DFT results

[LDA (VWN)] 1T-tin(IV) selenide [P-3m1, No. 164], (0001) plane strained biaxially by -1%: calculated minimum vertical band gap = 0.881 eV [measured: unstrained SnSe2 (CdI2 type, P-3m1): smallest direct gap = 1.97 eV (single crystal, 77 K, allowed direct transitions, optical absorption edge)]
[GFN1-xTB (tight binding)] anatase titania, -2.25% uniaxial deformation along [001]: calculated minimum vertical band gap = 1.744 eV [measured: unstrained TiO2 (anatase, I41/amd): smallest direct gap = 3.98 eV (experiment quoted from earlier work)]
[MS2] AgCuCl2 [R3m, No. 160]: calculated minimum vertical band gap = 0.401 eV
[GGA-PBEsol] InAlAsSb [Pmm2, No. 25]: calculated minimum vertical band gap = 0.178 eV
[HSE03] Sn5Ge3O8 [Cm, No. 8]: calculated minimum vertical band gap = 2.114 eV
[AM05] ScNbO4 [Cmmm], +2.4% shear strain between [100] and [001]: calculated minimum vertical band gap = 2.044 eV [measured: ScNbO4 (P2/c): optical gap = 4.8 eV (from a fit with excitons, not a Tauc plot, at room temperature, by diffuse reflectance, on a powder)]
[RPBE] MgZnO2 [R-3m, No. 166], (0001) plane strained biaxially by +2%: calculated minimum vertical band gap = 2.040 eV [measured: MgZnO2 (alloy, P63mc): band gap = 4.5 eV (film)]
[rSCAN] MgCd2ZnSe4 [P3m1, No. 156]: calculated minimum vertical band gap = 1.544 eV
[GW (G0W0@PBE)] orthorhombic caustic soda: calculated minimum vertical band gap = 5.624 eV
[GW (G0W0@LDA)] zinc blende gallium(III) nitride [F-43m, No. 216], 4.5 GPa: calculated minimum vertical band gap = 2.963 eV [measured: GaN (cubic, F-43m) at ambient pressure: band gap = 3.3 eV]
[AM05] TlSe-type thallium indium sulfide: calculated minimum vertical band gap = 0.846 eV [measured: TlInS2 (monoclinic layered, C2/c): smallest direct gap = 2.28 eV (300 K, optical measurements)]
[GGA-PBEsol] zirconium(IV) selenide, two-dimensional structure: calculated minimum vertical band gap = 1.058 eV
[PBE+D3(BJ)] TiPtS2Se2 [P2/m, No. 10] (remark: doubtful: the gap is so narrow that the bands may be crossed or inverted): calculated minimum vertical band gap = 0.258 eV
[HSE06@PBE] BaSrHf2O6 [P4/mmm, No. 123]: calculated minimum vertical band gap = 5.668 eV
[HSE] tetragonal perovskite lead titanium oxide, +3.6% uniaxial deformation along [001]: calculated minimum vertical band gap = 3.844 eV
[GFN1-xTB (tight binding)] β-Si3N4 [P63/m], -1.5% biaxial strain in the (10-10) plane: calculated minimum vertical band gap = 5.125 eV [measured: unstrained Si3N4 (γ, spinel, Fd-3m): band gap = 5.05 eV (direct)]
[HSE06@PBE] SbNbC2, two-dimensional structure, uniaxial strain of -1.2% in the sheet plane, transverse to the shortest primitive vector: calculated minimum vertical band gap = 2.243 eV
[PBEsol+SOC] Ga3P2As [Imm2, No. 44]: calculated minimum vertical band gap = 0.992 eV
[GGA-PBEsol] Pb2HfSnO6 [I4/m, No. 87], (100) plane strained biaxially by -0.8%: calculated minimum vertical band gap = 2.417 eV
[HSE] Ag3NaCl2Br2 [R-3m], at 1 GPa: calculated minimum vertical band gap = 2.643 eV
[TPSS] dimagnesium silicate [Fd-3m, No. 227]: calculated minimum vertical band gap = 5.127 eV [measured: Mg2SiO4 (forsterite, Pnma): optical gap = 7.5 eV (single crystal, onset of absorption, possibly excitonic, band gap may be higher, optical transmission)]
[GW (G0W0@LDA)] antifluorite disodium oxide, (110) plane strained biaxially by +2.4%: calculated minimum vertical band gap = 3.794 eV
[PBE+D3+SOC] CsCu3S2 [P-3m1], -4.5% uniaxial strain along [1-100]: calculated minimum vertical band gap = 1.764 eV
[PBEsol0] PbSb2Te4 [R-3m, No. 166], (0001) plane strained biaxially by +1.5%: calculated minimum vertical band gap = 0.930 eV
[r²SCAN] PbZrO2Se [P4/mmm, No. 123], 3 GPa: calculated minimum vertical band gap = 1.385 eV
[PBEsol+D3(BJ)] CsRbSnF6 [P3m1, No. 156], (10-10) plane strained biaxially by -1%: calculated minimum vertical band gap = 5.476 eV
[GGA-PBE] CdZn2S3 [I-4m2, No. 119], +2% (001) biaxial strain, out-of-plane dimension fixed: calculated minimum vertical band gap = 1.423 eV
[GGA-PBEsol] K6TaNbO16 [C2]: calculated minimum vertical band gap = 2.999 eV
[PBE0@PBE] tetragonal strontium zirconium oxide: calculated minimum vertical band gap = 6.288 eV
[GGA-PBE] lanthanum yttriate [P3m1, No. 156]: calculated minimum vertical band gap = 4.391 eV
[r²SCAN] ScInN2 [P3m1], on the lattice of ScGaN2: calculated minimum vertical band gap = 2.358 eV
[WC] cadmium titanium oxide [R-3, No. 148], with the lattice vectors of MgTiO3: calculated minimum vertical band gap = 3.406 eV [measured: CdTiO3 (R-3): band gap = 4.03 eV (film, 174.85 nm, UV-Vis transmission)]